Calculated properties

V₂RhCo [No. 123] was studied in HSE06, where its volume equals 12.2 A^3/atom.
Fe₂Co₅Ni [No. 139] (-3% strain along [001], no Poisson relaxation) was studied in EAM (force field), where its strain-induced change in total energy equals 5.893 meV/atom and its uniaxial normal stress (compression negative) equals -5.777 GPa.
chalcopyrite MgSiAs₂ was studied in MACE-MPA-0 (machine-learned potential), where its volume equals 24.0 A^3/atom.
Within r2SCAN, NiAgIr6 [P4/mmm] (on the lattice of PtAgIr6) is found to have an average DOS within approximately ±0.2 eV of the Fermi level of 0.983 states/eV per atom, a DOS spin polarization near E_F of -25.75 %, a G_Hill of 116.3 GPa, an aggregate Young's modulus Y (VRH) of 302.8 GPa, an elastic constant C11 of 373.2 GPa and an elastic constant C12 of 192.4 GPa.
Within OFR2, Sc₂HfO [No. 194] is found to have a volume of 16.8 A^3/atom.
Within GAM, ScHfFeGe₂ [No. 12] is found to have a calculated bandgap energy of 0.00 eV.
Nb₂Ti₄Ta₃ [No. 164] was studied in SevenNet-l3i5 (machine-learned potential), where its volume equals 17.7 A^3/atom.
Within PBEsol, Sr₂Pd₂Al [No. 43] is found to have an average DOS within approximately ±0.2 eV of the Fermi level of 0.536 states/eV per atom.
Within CHGNet 0.3.0 (machine-learned potential), Ti₂Co₃Ni₂Al₃ [No. 99] is found to have a volume of 12.4 A^3/atom.
Experiment gives CoNi (Fm-3m) a saturation moment per atom of 1.2 μB (extrapolated to 0 K and infinite field, magnetic induction). Within PBEsol, CoNi [No. 221] is found to have a net magnetization of 1.13 μB/atom.
Sc₄Pt₂PdNi [No. 166] (at 4 GPa) was studied in PBEsol, where its volume equals 16.4 A^3/atom.
In experiments on Fe0.25Pt0.75 (alloy, Fm-3m), the saturation moment per atom is 0.94 μB (4.2 K, magnetization). FePt3 [I4/mmm] was studied in LDA, where its net magnetization equals 0.89 μB/atom.
Y3Co7Pt2 [R-3m] was studied in r2SCAN, where its net magnetization equals 0.82 μB/atom.
Within DD-RSH-CAM, PdO₂F₂ [No. 2] (at 2 GPa) is found to have a calculated min. direct gap of 3.229 eV.
LaScCu₂Ni₂ [No. 164] was studied in r2SCAN, where its volume equals 17.4 A^3/atom.
Within r2SCAN, B2 NiMn [Pm-3m] (+1% biaxial strain in the (001) plane) is found to have an average DOS within approximately ±0.2 eV of the Fermi level of 0.514 states/eV per atom, a mean carrier speed at the Fermi energy of 4.256 10⁵ m/s, a DOS spin polarization near E_F of -37.45 %, a max. atomic spin moment m_s of 3.891 μ_B, an orbital contribution to the magnetic moment of the most magnetic element of 0.002 μ_B and a strain-induced change in total energy of 1.621 meV/atom.
Ta₃VCrN₅ [No. 160] was studied in PBEsol, where its volume equals 9.7 A^3/atom.
Within HSE12, TaPtSi [Pnma] (+1.5% biaxial strain in the (001) plane) is found to have an average DOS within approximately ±0.4 eV of the Fermi level of 0.343 states/eV per atom, a strain-induced change in total energy of 7.298 meV/atom and a ⟨σ_∥⟩ (tension positive) of 5.368 GPa.
Zn₃Se₂Te [No. 119] was studied in WC, where its electron effective mass equals 0.07 m_e.
Within BLYP, Zr2Fe2Cu [C2/c] (remark: doubtful: it includes the strain energy of another functional's geometry) is found to have a formation energy per atom of -0.08 eV per atom.
Within PET-MAD-S 1.6 (machine-learned potential), Mg₄SnS₃Te₂ [No. 160] (remark: doubtful: it includes the strain energy of another functional's geometry) is found to have a formation energy per atom of -1.12 eV per atom.
Within revPBE0, In₇P₄As₃ [No. 160] (R3m ordered phase, 14% dissimilar pairs) is found to have a calculated bandgap energy of 1.48 eV.
Mg₆Rh₂Pt [No. 164] (+2% (0001) biaxial strain, out-of-plane dimension fixed) was studied in WC+SOC, where its average DOS within approximately ±0.2 eV of the Fermi level equals 0.313 states/eV per atom.
When unstrained Fe3Ga (Fm-3m) is measured, the ordered moment is 1.7 μB (for Fe). Within HSE06, L12 Fe3Ga [Pm-3m] (+2% uniaxial strain along [110]) is found to have an average DOS within approximately ±0.2 eV of the Fermi level of 0.390 states/eV per atom, a DOS spin polarization near E_F of -33.59 % and a max. atomic spin moment m_s of 2.926 μ_B.